Computed values

MACE-MPA-0 (machine-learned potential) run on tetragonal titanium niobium silicide TiNbSi (I4mm) finished: mean atomic volume = 16.0 Å³/atom
r²SCAN run on ferroelectric LiTaO3 (R3c), +1.6% biaxial strain in the (10-10) plane finished: mean atomic volume = 10.8 Å³/atom [measured: unstrained LiTaO3 (R3c): volume 10.56 Å³/atom (diffraction)]
GFN1-xTB (tight binding) run on trigonal tin germanide SnGe (P-3m1), at 4 GPa finished: mean atomic volume = 26.8 Å³/atom
r²SCAN run on hexagonal zirconium osmium germanide ZrOsGe (P-62m) finished: mean atomic volume = 16.6 Å³/atom
PET-OMat-S (machine-learned potential) run on Na3Ba3P2Sb (P-62m) finished: mean atomic volume = 31.0 Å³/atom
HSE12s+SOC run on monoclinic As₃AlN₃Sb (Cm) finished: mean atomic volume = 16.3 Å³/atom
GGA-PBEsol run on cubic TiVCr₄ intermetallic (F-43m) finished: mean atomic volume = 12.5 Å³/atom
SevenNet-0 (machine-learned potential) run on tetragonal Ca₅Sb₂OTe (P4/mmm) finished: mean atomic volume = 27.7 Å³/atom
r²SCAN run on orthorhombic GdPdZn₂Al intermetallic (Imm2) finished: mean atomic volume = 18.4 Å³/atom
r²SCAN+rVV10 run on trigonal zirconium titanium sulfide ZrTiS₄ (P-3m1), -2.25% biaxial strain in the (0001) plane finished: mean atomic volume = 20.3 Å³/atom
HSEsol run on monoclinic Si₂SnGe (Cc), +1% uniaxial strain along [001] finished: mean atomic volume = 23.6 Å³/atom
r²SCAN+rVV10 run on trigonal W₂S₃Te (P3m1), -2% uniaxial strain along [11-20] finished: mean atomic volume = 19.5 Å³/atom
MACE-MPA-0 (machine-learned potential) run on monoclinic thallium lithium magnesium oxide TlLiMg₃O₄ (Cm) finished: mean atomic volume = 13.1 Å³/atom
PET-OMat-S (machine-learned potential) run on BaPb2F6 (Immm), at 10 GPa finished: mean atomic volume = 16.7 Å³/atom
PET-OMat-S (machine-learned potential) run on Co4HfZrGe4 (Cmmm) finished: mean atomic volume = 14.6 Å³/atom
GGA-PBEsol run on orthorhombic SrNi₂SiGe (Fmm2) finished: mean atomic volume = 16.7 Å³/atom
WC run on orthorhombic calcium dioxide (Cmcm) finished: mean atomic volume = 13.9 Å³/atom
PET-OMat-S (machine-learned potential) run on MoAlO4 (Cmmm) (remark: doubtful: it relaxed to a cell whose proportions differ from the given one's by over 8%) finished: mean atomic volume = 10.3 Å³/atom
r²SCAN run on tetragonal RhPtAl₂ intermetallic (P4/mmm) finished: mean atomic volume = 13.8 Å³/atom
PET-OMAD-S (machine-learned potential) run on tetragonal CuIn₂PSe₂ (I-4m2), at 8 GPa finished: mean atomic volume = 22.2 Å³/atom
revTPSS run on tetragonal Mg₅PdGa intermetallic (P4/mmm) finished: mean atomic volume = 20.0 Å³/atom
HISS run on B2 PdCu (Pm-3m) finished: mean atomic volume = 13.5 Å³/atom [measured: volume 13.34 Å³/atom (diffraction)]
rMS-RPBEl run on tetragonal Sc₂IrPd intermetallic (P4/mmm) finished: mean atomic volume = 17.4 Å³/atom
Stillinger-Weber (force field) run on 6H-ZnS (P63mc), at 3 GPa finished: mean atomic volume = 19.2 Å³/atom [measured: ZnS (10-layer polytype, P63mc) at ambient pressure: volume 19.76 Å³/atom (diffraction)]
DFT-LDA run on trigonal tin silicide Sn₅Si₇ (P3m1) finished: mean atomic volume = 24.7 Å³/atom
r²SCAN+rVV10 run on rhombohedral MgZn₄Se₃Te₂ (R3m) finished: mean atomic volume = 25.5 Å³/atom
PET-OMAD-S (machine-learned potential) run on monoclinic potassium sodium indium iodide K₂NaInI₄ (P2/m) finished: mean atomic volume = 39.8 Å³/atom
r²SCAN run on orthorhombic calcium cadmium copper oxide CaCdCu₄O₆ (Pmm2), +3% biaxial strain in the (100) plane finished: mean atomic volume = 12.5 Å³/atom
BEEF-vdW run on ZrTiTe4Br4 (C2) finished: mean atomic volume = 33.0 Å³/atom
GGA-PBEsol run on monoclinic hafnium zirconium sulfide Hf₂ZrS₆ (Cm) finished: mean atomic volume = 21.8 Å³/atom
vdW-DF3-opt1 run on hexagonal SrPd₂Ga₃ intermetallic (P6/mmm) finished: mean atomic volume = 18.4 Å³/atom
GGA-PBEsol run on rhombohedral lithium copper chloride Li₃CuCl₄ (R3m) finished: mean atomic volume = 19.6 Å³/atom